DFT results

| formula | space group | system | experimental value | method | remark | result |
|---|---|---|---|---|---|---|
| Co4Al5Si3 | P-43m | - | - | r2SCAN meta-GGA | - | polycrystalline longitudinal elastic wave velocity v_l 7.083 km s⁻¹; transverse elastic wave velocity in the polycrystal 3.591 km s⁻¹; Θ_D (elastic) 499.8 K |
| As1 La1 Pt1 | I4₁md | - | - | rev-vdW-DF2 | - | formation energy -1.28 eV atom⁻¹ |
| Co1 Ni1 Pt2 | P2/m | -1.2% biaxial strain in the (001) plane | - | WC | - | electronic density of states near the Fermi level (within about 0.2 eV) 1.268 states/eV per atom; mean carrier speed at the Fermi energy 2.935 10⁵ m/s; degree of spin polarisation around E_F -68.10 %; largest on-site spin moment 1.931 μB |
| A15 Ti₃Ir | Pm-3n | +3.6% biaxial strain in the (001) plane, other dimensions held | - | r2SCAN meta-GGA | - | mean nearest-neighbour (NN) spacing 2.619 Å; min. Ir–1NN distance 2.814 Å; longest Ir–X distance (X = first-shell neighbor) 2.892 Å |
| Mo1 N2 Zn1 | P6₃mc | +1% biaxial strain in the (10-10) plane | - | HSE06 hybrid DFT | - | cell volume per atom 10.5 A^3/atom |
| In4PN2Sb | Pm | - | - | GGA-PBEsol | - | formation energy 0.09 eV atom⁻¹ |
| Au2Zn | C2/m | - | - | PET-MAD-S 1.6 (machine-learned potential) | - | maximum phonon frequency at Γ (simulation cell) 165.8 1/cm |
| Pb1 S4 Si1 | I-4 | - | - | PET-OMat-S (machine-learned potential) | - | formation energy -0.33 eV atom⁻¹ |
| MgLa2GeO6 | R-3 | - | - | HSE12+SOC | - | theoretical band-gap energy 6.56 eV |
| Zr2InN | P63/mmc | +2% biaxial strain in the (11-20) plane, other dimensions held | - | GGA-PBEsol | - | wavenumber of the lowest-lying optical phonon at the Brillouin zone centre (negative if imaginary) 60.25 1/cm |
| ordered CdS₀.₂Te₀.₈ | Imm2 | - | - | HSE12s | - | theoretical band-gap energy 1.38 eV |
| Cd2 Hg1 Mg1 O4 | Cmmm | - | - | r2SCAN meta-GGA | - | theoretical band-gap energy 0.00 eV |
| BaZnO2 | Cmcm | +2% biaxial strain in the (010) plane, other dimensions held | - | r2SCAN meta-GGA | - | wavenumber of the lowest-lying optical phonon at the Brillouin zone centre (negative if imaginary) 73.50 1/cm; mean high-frequency relative permittivity 4.120; long-wavelength index of refraction (isotropic average) 2.030 |
| NaLi2N | I-4m2 | - | - | v2-sregTM | doubtful: the gap is so narrow that the bands may be inverted | electron band mass 0.14 mₑ |
| Cu2 Mo3 | I4/mmm | - | - | HSE06 hybrid DFT | - | electronic density of states near the Fermi level (within about 0.2 eV) 0.646 states/eV per atom |
| Cs2 K1 Rb1 Se2 | P-4m2 | - | - | GGA-PBEsol | - | maximum phonon frequency at Γ (simulation cell) 107.1 1/cm |
| ordered Mg₀.₇₅Zn₀.₂₅O | Imm2 | at 4 GPa | - | HSE06 hybrid DFT | - | theoretical band-gap energy 4.34 eV |
| Mg1 S2 Se2 Zn3 | Cmm2 | - | - | AK13 | - | theoretical direct band gap 3.397 eV |
| Ag1 As1 Cu2 Te4 | I-42m | -1.6% biaxial strain in the (001) plane | - | PET-OMAD-S (machine-learned potential) | without LO-TO splitting | ω_max(Γ) 197 1/cm |
| α-Ta₂C | - | - | formation enthalpy = -48.5 kcal/mol (298 K) | DFT-LDA | doubtful: it includes the strain energy of another functional's geometry | formation energy -0.63 eV atom⁻¹ |
| ordered Zr₀.₂₅Ti₀.₇₅S₂ | R-3m | at 3 GPa | - | TM | - | cell volume per atom 19.0 A^3/atom |
| AlB3As4 | R3m | at 4 GPa | - | HSE06 hybrid DFT | - | theoretical band-gap energy 0.46 eV |
| Mg2 N4 Si1 Sn1 | I-42m | - | - | GGA-PBEsol | - | bulk modulus 158 GPa |
| TaTiNb4Si4 | P4/m | +1% biaxial strain in the (001) plane | - | r2SCAN meta-GGA | - | wavenumber of the lowest-lying optical phonon at the Brillouin zone centre (negative if imaginary) 105.3 1/cm |
| Cu3 Ti2 | C2/m | - | Cu3 Ti2 (P4/nmm): formation enthalpy = -46.8 kJ/mol (calorimetry) | rev-vdW-DF2 | doubtful: it includes the strain energy of another functional's geometry | formation energy -0.05 eV atom⁻¹ |
| Al1 In1 O6 W1 | P-31c | +3% biaxial strain in the (0001) plane, other dimensions held | - | r²SCAN+D3(BJ)-ATM | - | strain-induced change in total energy 29.60 meV/atom; average in-plane stress (tensile positive) 13.56 GPa |
| Ag1 Ni2 Pd1 Ti8 | I4/mmm | - | - | GGA-PBEsol | - | polycrystalline longitudinal elastic wave velocity v_l 5.870 km s⁻¹; transverse elastic wave velocity in the polycrystal 2.996 km s⁻¹; Θ_D (elastic) 404.1 K |
| Na1 S1 Se1 Y1 | Cmmm | - | - | DD-r²SCANH | - | theoretical band-gap energy 3.15 eV |
| TaNO | I41md | -4.5% biaxial strain in the (001) plane, other dimensions held | unstrained TaNO (P21/c): band gap = 2.4 eV (powder, diffuse reflectance) | LDA (VWN) | - | theoretical band-gap energy 1.65 eV |
| Cd4 Sc1 Zr3 | I4mm | - | - | HISS+SOC | - | cell volume per atom 22.1 A^3/atom |
| Co1 Fe1 Ni4 Ta2 | Cmmm | - | - | HSE06 hybrid DFT | doubtful: the cell isn't fully relaxed | electronic density of states near the Fermi level (within about 0.2 eV) 0.384 states/eV per atom; degree of spin polarisation around E_F -49.33 %; largest on-site spin moment 3.188 μB |
| As1 Ca2 N1 Sr1 | P4/mmm | - | - | PET-OMAD-S+D3(BJ) (machine-learned potential) | - | wavenumber of the lowest-lying optical phonon at the Brillouin zone centre (negative if imaginary) 60.62 1/cm |